Experiment gives BiOBr (layered BiOBr, P4/nmm) a refractive index of 2.2 (nanostructure, at 1550 nm, in the basal plane, spectral ellipsometry).
Q: What does MN15 give for tetragonal BiOBr (P4/nmm) (-1.5% biaxial strain in the (001) plane)?
A: The strong-absorption onset (α = 10 μm⁻¹) is 5.932 eV, the reflectance R at λ = 589 nm is 15.12 %, the refractive index n (λ = 589 nm) is 2.273, the imaginary refractive index (589 nm) is 0.000, the refractive index n (λ = 193 nm) is 3.491 and the imaginary refractive index (193 nm) is 0.858.

Q: What does r²SCAN give for MgHg2Zn3Te6 (P3m1) (biaxial ε∥ = -2.4%, (10-10) plane)?
A: The CBM effective mass is 0.08 m₀.

Task: estimate the r²SCAN result for WSb2 (I4/mcm).
Answer: heat of formation 0.38 eV per atom

Q: What does r2SCAN+rVV10 give for MnGeSe4 (C2/m)?
A: The density of states within about 0.2 eV of the Fermi energy is 0.219 states/eV per atom, the spin polarization P close to the Fermi level is 18.09 %, the VRH shear modulus G is 19.19 GPa, the VRH Young's modulus is 48.98 GPa, the max. atomic spin moment ms is 3.259 μ_B and the isotropic Poisson ratio (VRH) is 0.276.

Q: What does PBEsol give for ScIrCoGe (F-43m)?
A: The compression modulus is 190 GPa.

Task: estimate the MGGAC result for Hf8Ni4As3P (Cm).
Answer: density of states within about 0.4 eV of the Fermi energy 0.577 states/eV per atom

Task: estimate the r²SCAN result for CaMgCu2P2 (P-3m1).
Answer: average volume per atom 16.7 Å³/atom

Task: estimate the v2-sregTM result for Ca2ScRuO6 (C2/m).
Answer: magnetic moment per atom 0.30 μ_B/atom

Q: What does r2SCAN+D3(BJ) give for C2N2S3 (Pnma) (at 4 GPa)?
A: The theoretical energy gap is 2.35 eV.

In experiments on Mn3Ge (hexagonal kagome, antiferromagnetic, P63/mmc), the bulk modulus is 65.9 GPa (single crystal, 300 K, resonant ultrasound spectroscopy).
Task: estimate the PBEsol result for L12 Mn3Ge (Pm-3m).
Answer: compression modulus 216 GPa

Task: estimate the PET-OMAD-S (machine-learned potential) result for Sr2PtAuAl12 (I4/mmm).
Answer: C44 44.80 GPa, isotropic Poisson ratio (VRH) 0.272, speed of sound (longitudinal, polycrystalline) 5.104 km/s, vt (polycrystal) 2.855 km/s and Debye temperature ΘD from the average sound velocity 348.5 K

Q: What does MS0 give for Mg6SnO8 (Fm-3m) (+1.5% biaxial strain in the (001) plane)?
A: The theoretical minimum vertical band gap is 4.310 eV.

Q: What does PBEsol give for Mn2Fe3Pt3 (R3m) (pressurized to 9 GPa) (remark: doubtful: the cells may be in different spin or electronic states, so their differences needn't come from the stated change)?
A: The lattice constant a is 2.605 Å, the c-axis lattice parameter is 49.88 Å, the density ρ is 14.65 g/cm^3, the mean nearest-neighbour distance is 2.489 Å, the d_min(Pt–first shell) is 2.605 Å and the longest Pt–X distance (X = first-shell neighbor) is 2.650 Å.

Q: What does r²SCAN give for Nb5Cu2 (I4/mmm)?
A: The density ρ is 8.583 g/cm^3, the mean nearest-neighbour distance is 2.724 Å, the lattice constant a is 3.286 Å, the c-axis lattice parameter is 21.20 Å and the average Cu-site bond length (14 nearest neighbors) is 2.878 Å.

Q: What does r²SCAN give for Ni2CuPb (Fm-3m)?
A: The density ρ is 11.74 g/cm^3, the mean nearest-neighbour distance is 2.612 Å, the lattice constant a is 6.033 Å and the average Pb-site bond length (8 nearest neighbors) is 2.612 Å.

Task: estimate the PBEsol result for BaVO3 (Pm-3m) (+1.5% uniaxial strain along [111]).
Answer: theoretical energy gap 0.00 eV